First-principles data

DFT (LDA) run on GaAlSb2(11-20) surface (R3m, #160), film thickness 8.8 Å finished: E_vac − E_CBM = 4.21 eV
DFT-PBEsol run on Ga3PAsSb (P3m1, #156) finished: compression modulus = 65 GPa
DFT-r2SCAN run on Mg2Zn2S3Te (Amm2, #38) finished: calculated energy band gap = 1.58 eV
PBE+D3 run on In2Ga2AsPSb2 (Cm, #8) finished: calculated energy band gap = 0.00 eV
LAK run on Sn3GeSi2N8 (Pm, #6), C on the N site (C_N) (site 2 of 8), C doping level: 6.25% finished: net spin magnetization integrated over the cell = 1 Bohr magnetons, largest on-site spin moment = 0.421 Bohr magnetons
DFT-PBEsol run on FeNiB2 (Pmc21, #26) finished: cell volume per atom = 7.7 A^3/atom
PBE+D3(BJ) run on half-Heusler magnesium silver antimonide(1 1 0) surface, film thickness 9.2 Å finished: density of electronic states g(E) within roughly 0.2 eV on either side of the Fermi level = 0.149 states/eV per atom
DFT (LDA) run on zinc-blende gallium nitride, Sn on the N site (Sn_N), 1-in-27 replacement (remark: doubtful) finished: net spin magnetization integrated over the cell = 0.333 Bohr magnetons, largest on-site spin moment = 0.099 Bohr magnetons
DFT-PBEsol run on chalcopyrite CuTlSe2 finished: cell volume per atom = 25.2 A^3/atom [measured: volume = 24.81 Å³/atom (diffraction)]
SevenNet-0 (machine-learned potential) run on Si6Ge2CSn3 (Cm, #8) (remark: doubtful: it relaxed to a cell whose proportions differ from the given one's by over 8%) finished: cell volume per atom = 22.0 A^3/atom
WC run on aluminum phosphide (Imm2, #44), S on the P site (S_P), doped at 1 in 16, biaxially strained by +0.8% in the (110) plane (remark: doubtful: it includes the strain energy of another functional's geometry) finished: ΔE_sub = 0.15 eV
DFT-PBEsol run on TiPtSiGe (Pmn21, #31) (remark: doubtful: it includes the strain energy of another functional's geometry) finished: E_form = -0.59 eV atom⁻¹
DFT-PBEsol run on Si5C (I-4m2, #119) finished: E_form = 0.23 eV atom⁻¹
DFT (LDA) run on InGa5N6 (Pm, #6), neutral N vacancy (V_N) (site 5 of 6), 24-atom supercell, elemental reference states (remark: doubtful: it includes the strain energy of another functional's geometry) finished: formation energy = 2.57 eV
DFT-PBEsol run on WMoSeS2Te, 2D slab finished: mean NN distance = 2.468 Å, geometric thickness (center to center of the outermost atoms) = 3.437 Å, lattice parameter a = 3.264 Å, b-axis length = 5.632 Å, average distance from S to its 3 nearest neighbors = 2.407 Å, average distance from Se to its 3 nearest neighbors = 2.516 Å
DFT-r2SCAN run on HgCdSTe (P-4m2) finished: lattice parameter a = 4.425 Å, c = 12.38 Å
DFT-PBEsol run on HgSbSe2S, 2D slab (remark: doubtful) finished: ionization potential (IP) = 5.61 eV
PBEsol+D3(BJ) run on Rb3KSe2Br12 (P-4m2, #115) (remark: doubtful: it includes the strain energy of another functional's geometry) finished: E_form = -1.33 eV atom⁻¹
rSCAN run on fcc silver finished: density of electronic states g(E) within roughly 0.4 eV on either side of the Fermi level = 0.267 states/eV per atom
DFT-r2SCAN run on bismuth, film with its surfaces parallel to the (11-20) planes, slab thickness of about 14 Å finished: calculated energy band gap = 0.00 eV
DFT-PBE run on HfTi2Nb3N6 (Pmm2) finished: E_form = -1.34 eV atom⁻¹
DFT-r2SCAN run on Zr2NbCN2(0 1 0) surface (Imm2, #44), film thickness 9.0 Å finished: surface energy = 1.54 J/m2
HSE06@PBE run on InI3O9 (P63) finished: calculated energy band gap = 4.78 eV
DFT-r2SCAN run on tetragonal cesium superoxide(0 0 1) surface (I4/mmm, #139), film thickness 14.3 Å (remark: doubtful: it includes the strain energy of another functional's geometry) finished: surface energy = 0.13 J/m2
DFT-PBE run on Sn4PbS3Te2 (R3m), (11-20) surface, 4.3 Å film finished: mean NN distance = 2.746 Å, distance between the top and bottom atomic planes of the slab = 2.314 Å, shortest interatomic distance d_min = 2.627 Å
MACE-MPA-0 (machine-learned potential) run on Co4Pt2Ni (C2/m, #12) finished: isotropic shear modulus μ (Hill approximation) = 93.99 GPa, VRH-averaged elastic modulus E = 246.9 GPa, Poisson's ratio (Hill) = 0.313, polycrystalline longitudinal sound velocity = 5.175 km s⁻¹, speed of sound (shear waves, polycrystal) = 2.698 km s⁻¹, Debye temperature from elastic wave velocities = 386.5 K
DFT (LDA) run on CdI2-type hafnium diselenide, 2D slab, layer count 2 finished: E_vac − E_CBM = 5.33 eV
PBE+D3(BJ) run on SnGeO4(1 0 0) surface (P-421m, #113), film thickness 9.2 Å finished: E_vac − E_CBM = 6.21 eV
DFT-PBE run on face-centered cubic technetium(0 0 1) surface, film thickness 3.9 Å finished: mean NN distance = 2.481 Å, distance between the top and bottom atomic planes of the slab = 1.554 Å, shortest interatomic distance d_min = 2.481 Å
DFT-PBEsol run on neodymium hexaboride (Pm-3m, #221) finished: lattice parameter a = 4.106 Å [measured: a = 4.125 Å (polycrystal)]
rSCAN run on In2BiGaO6 (R3, #146) finished: average electron effective mass = 0.56 m_0
DFT (LDA) run on α-vanadium pentoxide (Pmmn, #59), neutral O vacancy (Vac_O) (3-fold site), 28-atom supercell (remark: doubtful: the moment doesn't fit the electron count, so bands are partly filled on this k-mesh) finished: net spin magnetization integrated over the cell = 1.875 Bohr magnetons, largest on-site spin moment = 0.572 Bohr magnetons